Calculated properties

formula, symmetry, case, measured, functional, remark, result
Fe1 S4 Y2, "R-3m, rhombohedral", -, -, r²SCAN+rVV10, -, mean atomic volume 22.5 Å³ per atom
Mg2CoO4, P4122, -, -, HSE06 hybrid DFT, -, ΔH_f -2.01 eV per atom
Co1 O1, "C2/m, monoclinic", -, -, r²SCAN+U, not an altermagnet, spin polarisation of the current along its most favourable direction 0.00 %; largest altermagnetic splitting between spin-up and spin-down bands 0.00 eV; mean altermagnetic spin-splitting energy ⟨ΔE⟩ 0.000 eV
Cu1 O2 Pd1, "Fmmm, orthorhombic", -, -, r²SCAN+U, -, site magnetic moment (max.) 0.63 μ_B; magnetic polarization J 0.00 T; FM stabilisation energy against the most favourable competing order -32 meV per magnetic atom
N5 Ti3 V2, "P6_3/mmc, hexagonal", -, -, r2SCAN meta-GGA, -, total magnetic moment per atom 0.00 μ_B/atom
LaFe2SbO6, Cmc21, -, -, HSE06 hybrid DFT, -, HSE06-calculated average altermagnetic (AM) splitting of opposite-spin bands 0.017 eV
Cs2 Cu1 Nb1 S4, "Imm2, orthorhombic", -, -, r2SCAN meta-GGA, -, ΔH_f -1.30 eV per atom
ZnWO3, Fddd, -, -, r²SCAN+U, -, ΔH_f -1.77 eV per atom
HfZnP, P3m1, -, -, r²SCAN+rVV10, -, crystal density 8.82 g/cm3; formation energy with respect to competing phases 54 meV/atom; atomisation energy per atom 4.89 eV per atom; DOS(E_F) 0.27 per eV per atom
Ba1 O5 Zr2, "Cmmm, orthorhombic", -, -, HSE06 hybrid DFT, -, theoretical energy gap 4.32 eV
Cr2 O1 Se4 Si1, "P2_1, monoclinic", -, -, r²SCAN+rVV10, -, ΔH_f -1.04 eV per atom
O1 Rh1 Se1, "Iba2, orthorhombic", -, -, r²SCAN+rVV10, -, total magnetic moment per atom 0.00 μ_B/atom
Ba7 H12, "P-6, hexagonal", -, -, r2SCAN meta-GGA, -, theoretical minimum vertical gap between the valence and conduction bands 0.41 eV
NbOF, P-1, no spin, -, r2SCAN meta-GGA, -, crystal density 5.46 g/cm3; atomisation energy per atom 6.16 eV per atom; DOS(E_F) 0.354 per eV per atom
Mn2 O6 V1 W1, "P1, triclinic", -, -, r²SCAN+U, -, ΔH_f -2.17 eV per atom
Ga1 Li1 O2 (111) surface, "I-42d, tetragonal", -, -, r²SCAN+rVV10, -, E_surf 1.70 J m-2
As1 Mn1 Pd1, "Pnma, orthorhombic", -, -, r2SCAN meta-GGA, -, crystal density 8.16 g/cm3; formation energy with respect to competing phases 30 meV/atom; atomisation energy per atom 3.83 eV per atom; DOS(E_F) 0.25 per eV per atom
Ga10 La2 Mn1, "I4/mmm, tetragonal", -, -, r2SCAN meta-GGA, the magnetic order is undecided, total magnetic moment per atom 0.21 μ_B/atom
La4 P1 Zn5, "Cmcm, orthorhombic", -, -, r2SCAN meta-GGA, -, ΔH_f -0.62 eV per atom
Al1 Mn3 Na1 O8 (12-32) surface, "R-3m, rhombohedral", -, -, r2SCAN meta-GGA, may be polar, E_surf 1.39 J m-2
Al1 Ru3 Sb4, "Cmc2_1, orthorhombic", -, -, r²SCAN+rVV10, -, ΔH_f -0.23 eV per atom
Co1 Se4 Sr2, "P2_1/c, monoclinic", -, -, r2SCAN meta-GGA, the magnetic order is undecided, total magnetic moment per atom 0.29 μ_B/atom
Pt4 Si1, "P6_3/mmc, hexagonal", -, -, r2SCAN meta-GGA, -, total magnetic moment per atom 0.00 μ_B/atom
Ga1 Ni2 Ta3, "P4/mmm, tetragonal", -, -, r2SCAN meta-GGA, -, total magnetic moment per atom 0.00 μ_B/atom
Rh3V2O10, P21/c, -, -, PBEsol+DMFT at 600 K, with its metals' d counts shifted unequally, DMFT quasiparticle weight Z 0.79
Li3 Mo2 Na1 O12 Tc2, "Pn-3, cubic", -, -, r2SCAN meta-GGA, -, incompressibility 156 GPa
Ge4 Li8 Mn3 O15, "Cm, monoclinic", -, -, r²SCAN+U, -, "E(lowest collinear) − E(noncollinear) 16.8 meV per magnetic atom; noncollinear stabilization energy with the crystal structure held fixed 14.9 meV per magnetic atom; noncoplanar energy gain ΔE vs. the lowest collinear or coplanar spin arrangement 0.0 meV per magnetic atom; energy lowering from the trial's own spin structure to the most stable one found, whether collinear or non-collinear 16.8 meV per magnetic atom; angle between the closest noncollinear magnetic moments 120 deg; resultant moment per magnetic site with spin orientations relaxed 0.00 μ_B"
Ag2 Ge1 Hg2 O5, "I4_1/amd, tetragonal", -, -, r²SCAN+rVV10, -, ΔH_f -0.64 eV per atom
Ge1 Pa2 S1, "R-3m, rhombohedral", compare: elements, -, DFT-LDA, -, V_LDA 21.72 Å³ per atom; LDA formation energy -1.091 eV per atom
Hf1 Se3 Ti1, "Pnma, orthorhombic", -, -, r²SCAN+rVV10, -, total magnetic moment per atom 0.00 μ_B/atom
Fe1 Ti1, "Pm-3m, cubic", -, volume 13.18 Å³/atom (diffraction), r2SCAN meta-GGA, -, mean atomic volume 12.7 Å³ per atom
Ca2LuS3, P-3m1, (10-12) surface, -, r2SCAN meta-GGA, -, E_surf 0.60 J m-2